| formula | space group | system | functional | remark | result | measured |
|---|---|---|---|---|---|---|
| LaMgSn | I4/mmm | - | SevenNet-0 (machine-learned potential) | - | average volume per atom 29.0 Å3/atom | - |
| AlAsGa4P4 | Imm2 | +1.6% biaxial strain in the (010) plane | HSE06 | - | calculated smallest direct gap 2.043 eV | - |
| FrBe2BO3F2 | R32 | - | BEEF-vdW | without LO-TO splitting | highest Γ-point phonon frequency 1242 cm-1 | - |
| BiNbO4 | I41/amd | - | MS1 | - | ΔEf -2.10 eV/atom | - |
| Sn2PbSi | P3m1 | at 3 GPa | r2SCAN+SOC | - | average volume per atom 30.6 Å3/atom | - |
| Ba2SiO4 | I4/mmm | - | r2SCAN | without LO-TO splitting | highest Γ-point phonon frequency 697 cm-1 | Ba2SiO4 (Pnma): highest zone-centre phonon 910 cm⁻¹ (powder, Raman) |
| CW2 | I4/mcm | - | PBEsol | - | DOS within ~0.2 eV of EF 0.552 states/eV per atom | - |
| MgRhZn | Amm2 | +3% biaxial strain in the (100) plane | r2SCAN | - | cell length a 4.175 angstrom; b lattice parameter 3.187 angstrom; lattice parameter c 13.65 angstrom; density 7.043 g/cm³; average nearest-neighbour interatomic distance 2.669 angstrom; shortest Zn–neighbor distance in the first coordination shell 2.653 angstrom | - |
| CInTi2 MAX phase | - | +3.6% biaxial strain in the (10-10) plane | rev-vdW-DF2 | - | DOS within ~0.2 eV of EF 0.351 states/eV per atom | - |
| B2Ni2Ta | I4/mmm | - | r2SCAN | - | DOS within ~0.2 eV of EF 0.554 states/eV per atom; isotropically averaged Drude plasma energy 5.402 eV; ħω_p,ab 4.322 eV; c-axis unscreened plasma energy 7.085 eV; ρ0λ averaged over transport directions 9.194 10⁻¹⁶ Ω m²; bulk resistivity × MFP, basal plane 12.90 10⁻¹⁶ Ω m² | - |
| BSiTa2 | P63/mmc | - | r2SCAN | - | basal-plane ρe-ph at 300 K 32.27 μΩ·cm; e-ph resistivity at 300 K (I ∥ c) 8.585 μΩ·cm; EPC constant λ 0.368; electron MFP at 300 K 8.040 nm | - |
| KNaS2Zn | P3m1 | - | BEEF-vdW | - | average electron effective mass 0.14 m0 | - |
| F6FrOs | R-3m | -1% biaxial strain in the (10-10) plane | r2SCANh | - | average volume per atom 19.3 Å3/atom | - |
| CrRh2 | Immm | - | r2SCAN+rVV10 | not the ground state; doubtful: a missing or small moment may come from starting with too little spin, or none | ΔEf 0.06 eV/atom | - |
| Mo4Nb2TaTi | R-3m | - | WC | doubtful: it includes the strain energy of another functional's geometry | ΔEf -0.13 eV/atom | - |
| CuAu2Zn3 | P4/mmm | - | PBEsol | - | lowest zone-center optical phonon frequency (negative if imaginary) 56.89 cm-1 | - |